Task: estimate the DFT (LDA) result for P-gold(I) bromide.
Answer: one-third of the trace of the high-frequency dielectric tensor 6.673 and orientationally averaged refractive index in the long-wavelength limit 2.583

Q: What does DFT (PBE) give for KH (Fm-3m)?
A: The one-third of the trace of the high-frequency dielectric tensor is 2.734, the orientationally averaged refractive index in the long-wavelength limit is 1.653 and the signed birefringence (n_ε − n_ω) is 0.000.
Measurements on it find a refractive index of 1.453 (cubic, at 589 nm).

Task: estimate the DFT (PBEsol) result for cubic perovskite barium stannate (starting from the Pm-3m structure) (remark: doubtful).
Answer: one-third of the trace of the high-frequency dielectric tensor 5.116
When it is measured, the electronic permittivity is 3.39 (cubic perovskite, single crystal).

Task: estimate the DFT (PBE) result for 3C-gallium phosphide ((001)-plane biaxial strain: +1.6%).
Answer: one-third of the trace of the high-frequency dielectric tensor 10.87 and orientationally averaged refractive index in the long-wavelength limit 3.297
When unstrained GaP (F-43m) is measured, the electronic permittivity is 9.1 (300 K) and the refractive index is 3.36 (at 640 nm).

Task: estimate the DFT (PBE) result for PtHf3S8 (R-3m, rhombohedral) (remark: doubtful).
Answer: one-third of the trace of the high-frequency dielectric tensor 9.301 and orientationally averaged refractive index in the long-wavelength limit 3.050

Task: estimate the DFT (PBEsol) result for BaAlGeH (P3m1) (-2.25% uniaxial strain along [0001], other dimensions held) (remark: doubtful).
Answer: one-third of the trace of the high-frequency dielectric tensor 15.75 and orientationally averaged refractive index in the long-wavelength limit 3.968

Task: estimate the DFT (PBE) result for CuAu-ordered Ga0.5Al0.5N (P-4m2, tetragonal) (under +4.5% shear between [110] and [001]).
Answer: one-third of the trace of the high-frequency dielectric tensor 5.164
In the lab, Ga0.5Al0.5N (alloy, P63mc) shows an electronic permittivity of 4.4 (film, in the basal plane, infrared ellipsometry).

Task: estimate the DFT (PBE) result for ordered Hg0.25Mg0.75S (P3m1, trigonal) (remark: doubtful).
Answer: one-third of the trace of the high-frequency dielectric tensor 5.102 and orientationally averaged refractive index in the long-wavelength limit 2.259